DFT results

| Formula | Symmetry | Case | Method | Remark | Largest spin moment on one atom [μB] | lab value |
|---|---|---|---|---|---|---|
| SrRuO3 | Pnma | - | HSE03 | doubtful: differences from other cells or methods may come from unequal k-meshes, smearings or other settings | 1.183 | ordered moment = 1.4 μB (perovskite, for Ru, neutron diffraction) |
| C | - | boron substitutional in a sheet, 1/32 substitution | PBEsol | doubtful: the result may have an error that comes from the set-up or the analysis | 0.017 | - |
| pyrochroite H2MnO2 | P-3m1 | sheet, 3 layers | LDA | not the ground state | 4.368 | - |
| SiZrO4 | I-4m2 | Ta substituting for Zr, under -3.6% of biaxial strain in the (001) plane (on the ordered crystal's own axes), 1 in 5 | PBE | doubtful | 0.448 | - |
| β-Mn2V2O7 | - | - | HSE03 | - | 4.484 | Mn2V2O7 (alpha, triclinic, P-1): ordered moment = 5.19 μB (single crystal, for Mn, 4 K, single-crystal neutron diffraction refinement) |
| MnNiTi2O6 | R3, #146 | - | mBJ | not the ground state | 4.485 | - |
| α-quartz GeO2 | - | substitutional nitrogen on the oxygen site, 5.56% N doping | PBEsol | doubtful | 0.308 | - |
| alpha-FeF3 | - | biaxially strained by +1.5% in the (0001) plane | LDA | - | 3.939 | unstrained FeF3 (rhombohedral, R-3c): ordered moment = 4.45 μB (for Fe, neutron diffraction) |
| α-MoCl3 | C2/m | sheet, 2 layers | HSE06@PBE | - | 0.779 | - |
| Zr2GeSiO8 | Cmm2, #35 | neutral vacant zirconium site (site 2 of 2), cell size N_atoms = 24 | PBE | - | 0.469 | - |
| tolbachite (CuCl2) | C2/m | sheet, 2 layers | PBEsol+D3 | - | 0.486 | - |
| CrF2(010) slab | P21/c, #14 | d_slab = 4.6 Å | PBEsol | - | 3.010 | - |
| LaCr2BO6 | R32, #155 | - | MS2 | - | 2.642 | - |
| VO2 | - | (100) film, thickness ~11 Å, Se replacing the outermost O atoms | LDA | doubtful | 0.988 | - |
| EuPbS2 | R-3m, #166 | - | WC | - | 6.774 | - |
| ScBi2FeO6 | R3 | - | PBE+U | not the ground state | 4.123 | - |